AgH$_{8}$InRb$_{4}$ [Cmmm] / PET-OMAD-S (machine-learned potential) / bulk modulus 12 GPa
CCr$_{2}$N [R-3m], treated as non-magnetic / DFT (r2SCAN) / calculated band gap 0.0 eV
ordered Ge$_{1.5}$Si$_{1.5}$N$_{4}$ [P-6] / DFT (PBEsol) / calculated band gap 3.2 eV
rock-salt HfN [Fm-3m] / AM05 / density of states within about 0.2 eV of the Fermi level 0.302 states/eV per atom / mean Fermi velocity 10.95 10⁵ m/s
HgBr$_{2}$ (mercury dibromide) [P4$_{2}$/nmc], -3% (001) biaxial strain / rev-vdW-DF2 (remark: without LO-TO splitting) / highest zone-center phonon 170 cm-1
ordered Ta$_{1.6}$Nb$_{0.4}$C [C2/m], uniaxial strain ∥ [100]: +4.5% / DFT (PBEsol) / volume 14 Å³/atom
Fe$_{2}$O$_{5}$P [Imma] / DFT (r2SCAN) / volume 11 Å³/atom [expt.: Fe2O5P (I41/amd): volume 11.08 Å³/atom (293 K, diffraction)]
MnCoS [F-43m] / BLYP / magnetic moment 1.3 μB/atom
ordered PdGe$_{0.5}$Si$_{0.5}$ [P2$_{1}$], -1.6% (001) biaxial strain / DFT (PBEsol) / longest distance from Ge to its first shell of neighbours 3.353 Å / strain normal to the (001) plane 3.497 %
Ge$_{3}$N$_{4}$ (trigermanium tetranitride) [P31c], -2.4% (0001) biaxial strain / PET-OMAD-S (machine-learned potential) / volume 12 Å³/atom
FeO$_{6}$Pb$_{2}$Ta [Pmma] / rSCAN (remark: not the ground state) / magnetic moment 0.5 μB/atom
AgBiIP [R3m] / DFT (PBEsol) / formation energy -0.1 eV/atom
CSnTi$_{2}$ MAX phase [P6$_{3}$/mmc] / WC / lowest optical phonon at the zone centre (negative if imaginary) 70.24 cm⁻¹
InNi$_{2}$Sb [Pmn2$_{1}$], under +5.4% shear between [001] and [010] / DFT (PBEsol) / energy relative to the unstrained cell 8.172 meV/atom / shear stress 2.904 GPa
Pt2Ni3Ge2Si3 [P3m1] / TPSS (remark: doubtful: it includes the strain energy of another functional's geometry) / formation energy -0.1 eV/atom
Ba$_{2}$O$_{6}$ScTa [Pmm2], uniaxial strain ∥ [100]: -3% / DFT (PBEsol) / energy relative to the unstrained cell 12.46 meV/atom / uniaxial stress, positive in tension -9.567 GPa
rhombohedral lithium metaniobate [R3c], uniaxial strain ∥ [0001]: +2.4% / WC / volume 11 Å³/atom [expt.: unstrained LiNbO3 (R3c): volume 10.62 Å³/atom (293 K, diffraction)]
NbO$_{8}$Si$_{2}$Y [I-4] / SevenNet-0+D3(BJ) (machine-learned potential) / formation energy -2.9 eV/atom
GaN$_{6}$Sc$_{4}$Y [P4mm], pressurized to 3 GPa / hybrid DFT (HSE06) / calculated band gap 1.0 eV
BaSrHfTiO6 [F-43m] / DFT (PBE) / lattice constant a 8.155 Å / density 6.703 g/cm³ / mean distance to the nearest neighbour 2.179 Å / shortest distance from O to its first shell of neighbours 1.991 Å / longest distance from O to its first shell of neighbours 2.086 Å
C$_{4}$N$_{4}$Nb$_{7}$Ta [C2], +2.4% (001) biaxial strain / DFT (PBEsol) / density of states within about 0.4 eV of the Fermi level 0.539 states/eV per atom / energy relative to the unstrained cell 20.41 meV/atom / mean in-plane stress, positive in tension 12.09 GPa
h-magnesium monoxide [P6$_{3}$/mmc], pressurized to 8 GPa / DFT (LDA) (remark: without LO-TO splitting) / highest zone-center phonon 598 cm-1 [expt.: MgO (rocksalt, Fm-3m) at ambient pressure: highest zone-centre phonon 401 cm⁻¹ (powder, IR absorption)]
WS2 [P63/mmc], -2% biaxial strain in the (0001) plane / PBE+D3(BJ) / lattice constant a 3.091 Å / lattice constant c 12.21 Å / density 8.152 g/cm³ / mean distance to the nearest neighbour 2.395 Å / shortest distance from S to its first shell of neighbours 2.395 Å / longest distance from S to its first shell of neighbours 2.395 Å [expt.: unstrained WS2 (P63/mmc): density 7.4 g/cm³; unstrained WS2 (hexagonal 2H, P63/mmc): a = 3.153, c = 12.343 Å (powder, 300 K, X-ray PDF refinement)]
CoFeMnPt [Pmmm], -1% (100) biaxial strain / PET-OMat-S (machine-learned potential) / volume 11 Å³/atom